Simulation summary

Q: What does r2SCAN give for a (001) film of NiFe (about 9 Å thick ({110} on the underlying cubic axes), with Cu for the outermost Fe)?
A: The theoretical bandgap energy is 0.00 eV.

Task: estimate the HSE06 result for the zincblende InN(1 1 0) surface (7.1 Å slab).
Answer: IP 5.91 eV

Task: estimate the SevenNet-0 (machine-learned potential) result for SnHfScKO6 (space group Pm).
Answer: cell volume per atom 14.2 Å3/atom

Q: What does r2SCAN give for the Ga2NAs(11-20) surface (space group R3m) (5.4 Å slab)?
A: The electron affinity is 4.52 eV.

Q: What does PBE give for In4TeSe2S (space group Cm)?
A: The electron effective mass is 0.11 m_e.

Q: What does PBEsol give for Na2O (space group Fm-3m)?
A: The average electronic part of the relative permittivity is 3.240, the n_∞ (orientational average) is 1.800 and the n_e − n_o is 0.000.

Task: estimate the LDA result for an ultrathin sheet of ordered HfTe1.5S1.5 (space group Pm) (3 monolayers).
Answer: average DOS within approximately ±0.2 eV of the Fermi level 0.192 states/eV per atom

Task: estimate the PBE result for the SnGe2(11-20) surface (space group P3m1) (6.3-Å-thick slab passivated with hydrogen).
Answer: electron affinity 3.59 eV

Q: What does PW91 give for the (100) surface of TiGeSi (space group Fdd2) (3.7 Å film)?
A: The average DOS within approximately ±0.2 eV of the Fermi level is 0.664 states/eV per atom.

Q: What does r2SCAN give for the Si5C(1 0 0) surface (space group I-4m2) (3.6-Å-thick slab passivated with hydrogen)?
A: The IP is 4.49 eV.

Q: What does RPBE give for Nb substituting for Hf in HfTiC2 (space group R-3m) (25% Nb)?
A: The average DOS within approximately ±0.4 eV of the Fermi level is 0.189 states/eV per atom.

Q: What does vdW-DF give for the Zn3Mn(0001) surface (space group P63/mmc) (8.7 Å slab)?
A: The maximum local spin moment is 3.864 μB.

Q: What does LDA give for the (101) surface of MnFe (space group P4/mmm) (11.9 Å film) (remark: doubtful)?
A: The WF is 5.38 eV.

Q: What does PBEsol give for the beta-Y2Si2O7(1 1 0) surface (10.7 Å slab)?
A: The electron affinity is 2.07 eV.

Q: What does rev-vdW-DF2 give for an ultrathin sheet of r-BN (1L nanosheet)?
A: The mean distance to the closest neighbouring atom is 1.450 Å, the distance between the outermost atomic planes is 0.000 Å and the a is 2.512 Å.

Q: What does LDA give for the Ti3CN2(0 0 1) surface (space group I4/mmm) (19.1 Å slab)?
A: The average DOS within approximately ±0.2 eV of the Fermi level is 0.352 states/eV per atom.

Task: estimate the PBE+D4 result for the CsCl(1 1 0) surface (space group Pm-3m) (16.8 Å slab).
Answer: IP 5.17 eV
Experiment gives CsCl (Pm-3m) an ionisation energy of 7.71 eV (photoelectric threshold).

Task: estimate the r2SCAN result for the Be_{Al} defect (site 1 of 7) in Al7P2As5 (space group R3m) (site fraction 1/21).
Answer: substitution energy 1.79 eV

Q: What does HSE06@PBE give for a sheet of CaCl2 (space group R-3m) (2 layers)?
A: The theoretical bandgap energy is 7.24 eV.
When bulk CaCl2 (Pnnm) is measured, the band gap is 10.5 eV (single crystal, XPS and quantum yield).

Task: estimate the r2SCAN result for the Nb_{Zr} defect (site 1 of 2) in ordered Hf0.25Zr0.5Ti0.25Si (space group Pm) (12.5% Nb-doped).
Answer: average DOS within approximately ±0.4 eV of the Fermi level 0.316 states/eV per atom

Task: estimate the PBE+rVV10L result for an ultrathin sheet of AlCl3 (space group C2/m) (4 monolayers).
Answer: IP 7.75 eV

Task: estimate the PBE result for Ce2O2Te (space group I4/mmm).
Answer: a 4.050 Å, lattice constant c 12.87 Å, density 6.923 g/cm3, mean distance to the closest neighbouring atom 2.584 Å and shortest nearest-neighbor distance 2.354 Å
In the lab, it shows a = 4.079, c = 12.892 Å (powder X-ray diffraction).

Task: estimate the r2SCAN result for CaAg3 (space group Pm-3m).
Answer: maximum zone-centre vibrational frequency of the computational cell 195.4 cm⁻¹ and ΔE_mix vs. Fm-3m Ca and Fm-3m Ag -110.2 meV per atom

Task: estimate the LDA result for the HgK2O2(1 1 0) surface (space group I4/mmm) (8.3 Å slab).
Answer: IP 4.50 eV

Q: What does PBE give for the (100) surface of CoAuSi2 (space group Pmn21) (7.0 Å film)?
A: The γ_surf is 1.29 J/m2.

Task: estimate the AM05 result for SnCu2Au (space group Cmcm) (remark: doubtful: it includes the strain energy of another functional's geometry).
Answer: ΔE_f -0.06 eV per atom

Task: estimate the LDA result for the PtCoGeSi(0 0 1) surface (space group P21) (11.0 Å slab).
Answer: WF 5.40 eV

Task: estimate the PBEsol result for the ordered GaAs0.4Sb0.6(11-20) surface (space group R3m) (6.4 Å slab) (remark: doubtful: it includes the strain energy of another functional's geometry).
Answer: γ_surf 0.61 J/m2

Q: What does revTPSS give for the neutral V_{O} defect (4-fold site) in ordered Hf0.5Zr0.25Ti0.25O2 (space group I-4) (supercell size: 24 atoms)?
A: The theoretical widest gap in the density of states around E_F is 2.517 eV and the theoretical HOMO-LUMO gap is 0.577 eV.

Task: estimate the GFN1-xTB (tight binding) result for ordered Sn0.5Ge0.2Si0.3 (space group R3m).
Answer: elastic stiffness c44 15.78 GPa, Voigt-Reuss-Hill Poisson ratio ν_VRH 0.343 and hardness (Vickers, empirical estimate) 2.421 GPa

Q: What does PBEsol give for the (11-20) surface of rhombohedral LaAlO3 (space group R-3c) (8.0 Å film)?
A: The IP is 6.22 eV.

Q: What does PBE give for the Al3CuNiIr(1 1 0) surface (space group P4mm) (6.3 Å slab)?
A: The average DOS within approximately ±0.2 eV of the Fermi level is 0.553 states/eV per atom.